Formula	Space group	Case	Functional	Remark	Result	expt.
rock-salt InSe	Fm-3m	+2.25% biaxial strain in the (001) plane, other dimensions held	PBEsol	-	wavenumber of the lowest-lying optical phonon at the Brillouin zone centre (negative if imaginary) 73.31 1/cm	-
LiYNa2I5Br	P1, No. 1	-	r2SCAN+D3(BJ)-ATM	-	mean atomic volume 35.8 Å³ per atom	-
Sr2BeN2	I4/mmm	-	PBEsol	without LO-TO splitting	ω_max(Γ) 1189 1/cm	-
Co7Mn	Fm-3m, No. 225	-	r2SCAN	-	density of states within about 0.2 eV of the Fermi energy 0.629 states/eV per atom; spin polarization near the Fermi level -57.93 %; largest on-site spin moment 3.390 μ_B	-
Y2AlInBr8	P-1	-	LDA	doubtful	electron effective mass 0.89 mₑ	-
AgPtEuGe2	I-4m2, No. 119	-	SevenNet-0 (machine-learned potential)	not the ground state	mean atomic volume 20.5 Å³ per atom	-
InBaGeH	P3m1, No. 156	-	PBEsol	-	bulk elastic modulus 44 GPa	-
PbHgCl6	R-3, No. 148	-	PBEsol	-	electron effective mass 0.38 mₑ	-
GaNaCs2I4	P2/m, No. 10	-	HSE03	-	calculated bandgap 3.54 eV	-
ordered Rb0.5K2.5P	P3m1, No. 156	under biaxial strain of -1.5% in the (0001) plane	PBEsol	-	wavenumber of the lowest-lying optical phonon at the Brillouin zone centre (negative if imaginary) 53.48 1/cm	-
Ti3MoRu4	Pmmm	-	PBEsol	-	mean atomic volume 14.2 Å³ per atom	-
ordered Sn0.4Ge0.2Si0.4	R-3m, No. 166	under biaxial strain of +1.6% in the (0001) plane	r2SCAN	without LO-TO splitting	ω_max(Γ) 396 1/cm	-
Pb2ZnPdLa	I-4m2, No. 119	-	HSE06	-	mean atomic volume 24.8 Å³ per atom	-
AgZnSO4F	C2/c	-	PBEsol	without LO-TO splitting	ω_max(Γ) 1073 1/cm	-
Cd5SSe3Te	R3m	-1.2% uniaxial strain along [11-20]	HSE06	-	calculated smallest direct gap 0.737 eV; energy relative to the unstrained structure 0.630 meV atom⁻¹; axial stress under uniaxial loading (tensile positive) -0.573 GPa	-
RhPt3	Pm-3m, No. 221	external pressure of 4 GPa	PBEsol	-	density of states within about 0.2 eV of the Fermi energy 1.759 states/eV per atom; Fermi velocity averaged over the Fermi surface 3.268 10⁵ m/s	-
CuNaSc2O4	R-3m, No. 166	superlattice period 2 + 2	r2SCAN	-	mean atomic volume 13.5 Å³ per atom	-
Al2Ga2N3P	Cmm2, No. 35	under biaxial strain of +0.5% in the (001) plane	PBEsol	-	calculated bandgap 0.22 eV	-
CeRbS2	R-3m, No. 166	+1.2% uniaxial deformation along [1-100]	PBEsol	-	length of lattice vector c 22.61 Å; calculated density 4.199 g/cm3; mean nearest-neighbor separation 2.957 Å; minimum first-shell distance around Rb 3.326 Å; longest Rb–X distance (X = first-shell neighbor) 3.333 Å; avg. transverse strain εT -0.273 %	unstrained CeRbS2 (R-3m): a = 4.249, c = 22.851 Å (293 K, diffraction)
Cu4PdSb	F-43m, No. 216	external pressure of 4 GPa	MACE-MPA-0 (machine-learned potential)	-	wavenumber of the lowest-lying optical phonon at the Brillouin zone centre (negative if imaginary) 56.41 1/cm	-
Ni3Hf5	P4/mmm, No. 123	-	HSE06	-	calculated bandgap 0.00 eV	-
Ag2CuAl	P4mm	-	MS-B86bl	-	E_f -0.11 eV/atom	-
CuSrGe3	I4mm, No. 107	-	AM05	-	mean atomic volume 19.4 Å³ per atom	-
In3Te4	R-3m, No. 166	under biaxial strain of +0.5% in the (0001) plane	rVV10	-	strain component in the direction normal to (0001) -0.637 %	-
PtHfSi	F-43m, No. 216	+2% uniaxial deformation along [001]	LDA	-	energy relative to the unstrained structure 3.181 meV atom⁻¹; axial stress under uniaxial loading (tensile positive) 2.835 GPa	-
BaSr2Al2MoO9	P-3m1	-	r2SCAN	-	electron effective mass 1.13 mₑ	-
ordered Hf0.5Zr0.5S1.5Te0.5	Cm, No. 8	under biaxial strain of -0.75% in the (100) plane	rVV10	-	mean atomic volume 25.3 Å³ per atom	-
cadmium telluride	-	+0.8% uniaxial deformation along [110]	LDA	-	mean atomic volume 33.2 Å³ per atom	unstrained CdTe (F-43m): volume = 34.01 Å³/atom (diffraction)
ScRbSe2	P-3m1, No. 164	keeping the KScSe2 lattice	GW (G0W0@HSE06)	-	calculated smallest direct gap 3.561 eV	-
β-MoB	Cmcm	+2.4% biaxial strain in the (100) plane	MACE-MPA-0 (machine-learned potential)	without LO-TO splitting	ω_max(Γ) 614 1/cm	-
Ta2CTe2	R-3m	on the lattice of Ta2CSe2	rVV10	without LO-TO splitting	ω_max(Γ) 592 1/cm	-
AlZr2Sc	I4/mmm, No. 139	-	r2SCAN+SOC	-	density of states within about 0.2 eV of the Fermi energy 1.083 states/eV per atom; Fermi velocity averaged over the Fermi surface 3.324 10⁵ m/s	-